Na2CaBe2F8 (R-3m) by r2SCAN -> volume 10.8 Å³/atom
CrRbTe2O8 (P-3) by HSE06 -> volume 17.7 Å³/atom
Al4CoMn3 (P4/mmm) by MACE-MPA-0 (machine-learned potential) -> volume 12.9 Å³/atom
calcium oxide (CaO) (P6_3mc) by PBEsol -> volume 17.4 Å³/atom [lab value: CaO (Fm-3m): volume 13.95 Å³/atom (298 K, diffraction)]
In5CdPd2 (Amm2), pressurized to 1 GPa by PET-OMAD-S (machine-learned potential) -> volume 20.4 Å³/atom
ZnSnSe2 (P4/mmm) by PBEsol -> volume 22.4 Å³/atom
ordered Sn0.5Ge0.5O2 (I-4m2) by r2SCAN -> volume 12.0 Å³/atom
CrTa11 (Cmmm), +0.8% equibiaxial strain in (100) by PBEsol -> volume 17.3 Å³/atom
Au2Ag3Pd5Mg2 (Cm) by PET-OMat-S (machine-learned potential) -> volume 16.5 Å³/atom
In4NP2As (Pmm2) by r2SCAN -> volume 23.4 Å³/atom
PuRh3 (Pm-3m) by SG4 -> volume 15.2 Å³/atom [lab value: volume 16.11 Å³/atom (diffraction)]
AlNb3N2 (P6_3/mmc), -3% equibiaxial strain in (0001) by HSE06 -> volume 12.7 Å³/atom
GePBr (P6_3mc), pressurized to 1 GPa by CHGNet 0.3.0+D3(BJ) (machine-learned potential) -> volume 22.4 Å³/atom
ordered Al0.25Ga0.75P0.25Sb0.625As0.125 (Cm) by PBEsol -> volume 25.7 Å³/atom
ZrW2AlC2 (P63/mmc) by PET-OMat-S (machine-learned potential) -> volume 13.2 Å³/atom
La4Au3Pb (Pmm2) by PET-OMat-S (machine-learned potential) -> volume 29.6 Å³/atom